Simulation summary

According to MS2, ordered PbHf0.5Ti0.5O3 (space group Pmm2) (ε_biax = -0.8% in the (001) plane) has a calculated minimum direct band gap of 2.627 eV.

According to PBE, L10 MnGa (space group P4/mmm) has a calculated band gap of 0.00 eV.

At the r²SCAN level, Mg2Hg2OF6 (space group Pmmn) (remark: doubtful: it includes the strain energy of another functional's geometry) shows a formation energy per atom of -2.52 eV atom⁻¹.

According to r²SCAN, WRu (space group Fd-3m) has an electronic density of states near the Fermi level (within about 0.4 eV) of 0.735 states/eV per atom and a configurational energy (R-3m ordering taken as zero) of -14.11 meV atom⁻¹.

At the PBE level, Ta4WZr2C7 (space group Cm) shows a volume of 11.6 Å3/atom.

According to PET-OMat-S (machine-learned potential), Li2NiSiO4 (space group Fmm2) (remark: doubtful) has a volume of 10.4 Å3/atom.

According to PBEsol, NiO (space group R-3m) (-2.4% uniaxial strain along [0001]) (remark: doubtful: the k-points may have missed a band edge, or a crossing of bands) has an electron effective mass of 0.91 m₀.

According to CHGNet 0.3.0 (machine-learned potential), Mg3CuO4 (space group Pm-3m) has a longitudinal sound velocity v_l (polycrystalline) of 7.304 km s⁻¹, a shear sound speed (polycrystalline) of 3.896 km s⁻¹ and an elastic Debye temperature θ_D of 609.9 K.

According to PBEsol, RbBi2 (space group Fd-3m) (remark: doubtful: the k-mesh, or the interpolation on it, may be too coarse) has an electronic density of states near the Fermi level (within about 0.2 eV) of 0.680 states/eV per atom.

According to PBEsol, MgTe (space group Fm-3m) has an ε(0) of 23.2. Experiment gives MgTe (β, wurtzite, P63mc) a static permittivity of 6.1.

At the PBE0@PBE level, CaMgF4 (space group P4/mmm) (ε_biax = -1% in the (100) plane) shows a calculated band gap of 9.20 eV.

According to r²SCAN, ordered YSc1.5AlIn0.5N4 (space group Pmm2) has a hole effective mass (harmonic mean over directions) of 0.444 m₀.

At the HSE06@PBE level, LuYAl2O6 (space group I-42m) shows a calculated band gap of 5.67 eV.

At the PBE level, InAgAu2Sn2 (space group Immm) shows an electronic density of states near the Fermi level (within about 0.2 eV) of 0.424 states/eV per atom.

At the LDA level, ordered NiSe0.5S0.5 (space group P-6m2) shows a mean Fermi velocity ⟨v_F⟩ of 3.923 10⁵ m/s.

At the MACE-MPA-0 (machine-learned potential) level, KLaSn2O6 (space group Fm-3m) shows a bulk elastic modulus of 144 GPa.

According to r²SCAN, HfSnS3O (space group Cm) has a hole effective mass (harmonic mean over directions) of 1.013 m₀.

At the AM05 level, PbZnSe2 (space group R-3m) (in the PbZnS2 lattice) shows an electronic density of states near the Fermi level (within about 0.2 eV) of 0.060 states/eV per atom.

At the PET-OMat-S (machine-learned potential) level, ordered AuCl0.5I0.5 (space group R-3m) shows a formation energy per atom of 0.04 eV atom⁻¹.

According to revTPSS, a sheet of MnBi2S4 has a net magnetic moment μ of 0.71 μ_B/atom.

According to GW (G0W0 from PBE), Cs2PtCl4 (space group P4/mmm) has a calculated minimum direct band gap of 4.673 eV.

According to PBE, W3MoO12 (space group Pmm2) (-2.4% biaxial strain in the (001) plane) (remark: doubtful) has a hole effective mass (harmonic mean over directions) of 1.583 m₀ and a ΔE vs. the undeformed cell of 20.05 meV atom⁻¹.

At the PBEsol level, Sr2FeTaO6 (space group P4/mmm) (under +6.75% shear between [100] and [001]) shows a net magnetic moment μ of 0.35 μ_B/atom.

At the HSE06@PBE level, beta-BiI (space group C2/m) (started as C2/m (form 1)) shows a calculated band gap of 0.99 eV. As measured, BiI (C2/m) has a band gap of 0.12 eV (at 316 K, by angle-resolved photoemission, on a single crystal).

At the LDA level, Pb3Se2Te (space group C2/m) (+2% biaxial strain in the (001) plane, other dimensions held) (remark: doubtful: the gap is so narrow that the bands may be inverted) shows a hole effective mass (harmonic mean over directions) of 0.106 m₀.

According to PBEsol, Ga7Te10 (space group R32) (ε_[1-100] = +2.4%, uniaxial) has a volume of 31.1 Å3/atom. Measurements on unstrained Ga7Te10 (R32) find a volume of 31.10 Å³/atom (diffraction).

According to PBE, Ti2CN (space group R-3m) (ε_[1-100] = +1.2%, uniaxial) has a mean ε_trans of -0.247 %.

At the PBE level, NbMoCN (space group P3m1) (-2.4% biaxial strain in the (0001) plane) shows an electronic density of states near the Fermi level (within about 0.2 eV) of 0.249 states/eV per atom, a ΔE vs. the undeformed cell of 26.52 meV atom⁻¹ and an avg. in-plane stress (+ = tension) of -17.01 GPa.

At the MACE-MPA-0 (machine-learned potential) level, MgZn2O3 (space group P3m1) shows a volume of 12.3 Å3/atom.

At the PET-OMAD-S (machine-learned potential) level, CdS (space group F-43m) (in the CdSe lattice) shows a bulk elastic modulus of 33 GPa. When unstrained CdS (wurtzite, P63mc) is measured, the bulk modulus is 62.7 GPa.

At the PBEsol level, BaSnN2C2S2Cl2 (space group Pm) (+1.6% biaxial strain in the (001) plane, other dimensions held) (remark: doubtful) shows a hole effective mass (harmonic mean over directions) of 1.101 m₀.

According to PBE, CuScO2 (space group P4/mmm) has a formation energy per atom of -1.76 eV atom⁻¹.